First-principles data

K2Ag2ThTe4 (C2/m); r2SCAN+rVV10; distance to the next valence band: 0.40 eV
dhcp Cu; r2SCAN; volume: 11.4 Å³/atom; vs lab value: Cu (Fm-3m): volume 11.81 Å³/atom (diffraction)
tetragonal Ta$_{2}$Se (P4/nmm); r2SCAN+rVV10; electrons per atom (filled shells, Ta 5d): 4.0; band centre from the Fermi level (filled shells, Ta 5d): -2.74 eV; electrons per atom (filled shells, Se 4p): 4.4; band centre from the Fermi level (filled shells, Se 4p): -5.16 eV
orthorhombic HoAcO$_{3}$ (Pnma); r2SCAN; energy of formation: -3.79 eV/atom
monoclinic FeGaCl$_{6}$ (Cm); r2SCAN+U+rVV10 shifted to the HSE06 gap; refractive index at 589 nm (along b): 1.72; refractive index at 589 nm (at 57° from c): 1.84; refractive index at 589 nm (at 22° from a): 1.91
cubic Ti$_{2}$IrPd (Fm$\bar{3}$m); r2SCAN; interband ε2 (3 eV): 13; interband ε2 (5 eV): 14
monoclinic RbBa$_{2}$ReO$_{6}$ (P2$_{1}$/c); r2SCAN; mean electron mass: 1.40 m_e
triclinic C$_{14}$H$_{28}$CoN$_{2}$O$_{16}$P$_{4}$ (P$\bar{1}$); r2SCAN+rVV10; electrons per atom (filled shells, C 2p): 2.9; band centre from the valence band top (filled shells, C 2p): -5.46 eV; electrons per atom (filled shells, P 3p): 1.1; band centre from the valence band top (filled shells, P 3p): -7.36 eV; electrons per atom (filled shells, O 2p): 4.9; band centre from the valence band top (filled shells, O 2p): -5.20 eV
tetragonal Hf$_{2}$ZrZn$_{3}$ (P4/mmm); r2SCAN; states at Fermi level with spin-orbit coupling: 0.19 per eV per atom; cohesive energy with spin-orbit coupling: 3.94 eV/atom
tetragonal Y$_{2}$NiPtC (P4/mmm); r2SCAN; mean interband ε2 from 800 to 2500 nm: 18
monoclinic FeVTe$_{4}$ (C2/m); r2SCAN+rVV10; volume: 25.9 Å³/atom
monoclinic Hg$_{3}$ZrSe$_{2}$Cl$_{6}$ (P2$_{1}$/c); r2SCAN+rVV10; energy above hull: 0.0 meV/atom; cohesive energy: 3.07 eV/atom; density: 5.47 g/cm³; formation energy with spin-orbit coupling: -1.276 eV/atom; vs lab value: Hg3ZrSe2Cl6 (phase not stated): density 5.42 g/cm³ (calculated from lattice parameters, X-ray density)